DFT results

- Ba3CaSe4 (space group P-3m1): DFT-HSE06 calculated energy band gap 2.43 eV
- CsPdF₄ (space group P4/mbm): DFT-r2SCAN calculated density 5.04 g/cc, ΔE vs. competing phases 30 meV atom⁻¹, cohesive energy 3.47 eV/atom
- Na₅Li₆Bi₄ (space group P4̄3m): DFT-r2SCAN volume per atom 23.3 Å³/atom
- Lu₂OSe₂ (space group P2₁/c): r2SCAN+rVV10 volume per atom 21.1 Å³/atom
- TiNbCl (space group P4/nmm): r2SCAN+D4 volume per atom 18.2 Å³/atom
- FeCr2O4 (space group I41/amd), start: r²SCAN: G0W0 from r2SCAN r2SCAN+G0W0 band gap 1.53 eV, minimum direct quasiparticle gap within a single spin channel (G_0W_0, r²SCAN starting point) 1.53 eV, CBM exchange splitting ΔEex (G₀W₀/r²SCAN) 0.03 eV, valence band edge spin splitting (G0W0 on r2SCAN) 2.22 eV; vs measured: FeCr2O4 (Fddd): band gap = 2.5 eV (single crystal, 10 K, optical conductivity onset from reflectivity)
- CrMoO4 (space group I41md), transition: Curie: r2SCAN+U fit to orders, Monte Carlo Curie temperature from energy mapping 212 K
- MnMoTeBr₃ (space group Pm): r2SCAN+U+rVV10 volume per atom 28.5 Å³/atom
- Li₁₃Si₃ (space group Pm3̄m): DFT-PBE E_f -0.18 eV/atom
- RbBaMoSCl₄ (space group C2/m): r2SCAN+U+rVV10 E_f -1.94 eV/atom
- K₂NiO₃ (space group Cmcm): DFT-r2SCAN site magnetic moment (max.) 1.79 μB, net magnetization 0.00 T
- BeGeF4 (space group C2221): HSE06+D3 calculated Eg^dir 6.50 eV, calculated density 3.06 g/cc, ΔE vs. competing phases 62 meV atom⁻¹
- ZrNb₃ (space group Pm3̄n): DFT-r2SCAN total magnetic moment per atom 0.00 μB per atom
- CuNiO₂ (space group C2/m): DFT-r2SCAN calculated density 6.72 g/cc, ΔE vs. competing phases 16 meV atom⁻¹, cohesive energy 4.51 eV/atom
- Li4Cr2TcO7 (space group Cm): r2SCAN+rVV10 E_f -2.26 eV/atom
- Ca₂Co₄GaP₃ (space group Amm2): DFT-r2SCAN E_f -0.73 eV/atom